Computed values

mBEEF run on NiCo6Al intermetallic [P4/mmm, No. 123] finished: total magnetic moment per atom = 1.35 μB per atom
LDA run on U2Fe3Sn intermetallic [P63/mmc, No. 194] (remark: doubtful) finished: total magnetic moment per atom = 0.30 μB per atom
PBEsol+SOC run on Mg2GdPt9 [R-3m] finished: total magnetic moment per atom = 0.58 μB per atom
r2SCAN run on Ta2Cr2AlC3 [P63/mmc], -1% biaxial strain in the (0001) plane finished: total magnetic moment per atom = 0.37 μB per atom
HSE06 run on lanthanum manganese germanide LaMnGe [P4/nmm, No. 129], under uniaxial strain of +1% in the [001] direction finished: total magnetic moment per atom = 1.27 μB per atom
PBEsol run on CoPt2Zn intermetallic [P4mm, No. 99] finished: total magnetic moment per atom = 0.46 μB per atom
r2SCAN run on FeCo3Ni2 intermetallic [Amm2, No. 38] finished: total magnetic moment per atom = 1.61 μB per atom
MGGAC run on NiAgB2F8 [P-3m1] finished: total magnetic moment per atom = 0.11 μB per atom
r2SCAN-L run on WIrCo2 intermetallic [Cmcm, No. 63] finished: total magnetic moment per atom = 0.27 μB per atom
HSE06 run on sodium cobalt fluoride Na2CoF6 [Fm-3m, No. 225] finished: total magnetic moment per atom = 0.11 μB per atom
PBEsol run on NiPt5 intermetallic [P4/mmm, No. 123] (remark: doubtful) finished: total magnetic moment per atom = 0.16 μB per atom
r2SCAN run on manganese nickel vanadium oxide MnNiV2O7 [C2, No. 5] (remark: not the ground state) finished: total magnetic moment per atom = 0.64 μB per atom
PBEsol run on FePt2Pd6 [C2/m], +3% shear strain between [001] and [010] finished: total magnetic moment per atom = 0.55 μB per atom
r2SCAN run on Pt3RhCo6 [P3m1] finished: total magnetic moment per atom = 1.31 μB per atom
r2SCAN run on Mn2AlSi [I4/mmm], spins alternating (001) planes finished: total magnetic moment per atom = 0.00 μB per atom
LDA run on VPt3 [P63/mmc], spins ferromagnetic finished: total magnetic moment per atom = 0.08 μB per atom; vs experimental value: VPt3 (Cu3Au type, Pm-3m): saturation moment per atom = 0.0253 μB (atomically ordered)
SCAN run on lead titanium niobium oxide PbTi2NbO6 [Fm-3m, No. 225], pressure: 8 GPa (remark: doubtful: a missing or small moment may come from starting with too little spin, or none) finished: total magnetic moment per atom = 0.00 μB per atom
PBEsol run on praseodymium ruthenium silicide PrRuSi [P4/nmm, No. 129], with the lattice vectors of PrNiSi finished: total magnetic moment per atom = 0.71 μB per atom
revPBE0 run on zinc manganese titanium oxide ZnMn2TiO6 [R3, No. 146], under biaxial strain of +1.5% in the (0001) plane, other dimensions fixed finished: total magnetic moment per atom = 0.20 μB per atom
PBEsol run on chromium zirconium niobium nitride CrZr2NbN4 [I-4m2, No. 119], (110)-layered antiferromagnetic order finished: total magnetic moment per atom = 0.00 μB per atom
MS1 run on calcium chromium oxide Ca2CrO4 [I4/mmm, No. 139], FM state finished: total magnetic moment per atom = 0.29 μB per atom
HSE06 run on manganese gold selenide MnAuSe4 [P2/m, No. 10], FM configuration finished: total magnetic moment per atom = 0.56 μB per atom
r2SCAN+rVV10 run on thallium nickel fluoride TlNiF3 [Pm-3m, No. 221], with the lattice vectors of TlPdF3 finished: total magnetic moment per atom = 0.40 μB per atom; vs experimental value: unstrained TlNiF3 (6H, P63/mmc): saturation moment per atom = 0.084 μB (77 K)
HSE06 run on L10 CoPt, under uniaxial strain of -0.5% in the [001] direction finished: total magnetic moment per atom = 1.25 μB per atom; vs experimental value: unstrained CoPt (P4/mmm): net moment = 1.2 μB/atom
HSE06 run on Dy3Ag3Si2Ge [P-62m, No. 189] finished: total magnetic moment per atom = 1.68 μB per atom
LDA run on Fe2Rh3Pt2Ni intermetallic [Pmm2, No. 25], with the lattice vectors of Fe2Co3Pt2Ni finished: total magnetic moment per atom = 0.88 μB per atom
PBEsol run on trirutile copper(II) tantalate, under uniaxial strain of -1.5% in the [110] direction finished: total magnetic moment per atom = 0.11 μB per atom
OFR2 run on PrPd2In intermetallic [Fm-3m, No. 225] finished: total magnetic moment per atom = 0.54 μB per atom
PBEsol+U run on yttrium nickel tantalum oxide YNi2TaO6 [R3, No. 146], with the lattice vectors of ScNi2TaO6 finished: total magnetic moment per atom = 0.00 μB per atom
rev-vdW-DF2 run on cobalt nickel chloride CoNiCl6 [P-31m, No. 162], ε = +3% along [0001], all other strain components zero finished: total magnetic moment per atom = 0.12 μB per atom
r2SCAN run on Ca2CoNi3 intermetallic [C2/m, No. 12], under uniaxial strain of +2.4% in the [010] direction finished: total magnetic moment per atom = 0.00 μB per atom
PBEsol+SOC run on vanadium hafnium sulfide VHfS4 [I-4, No. 82], FM state finished: total magnetic moment per atom = 0.17 μB per atom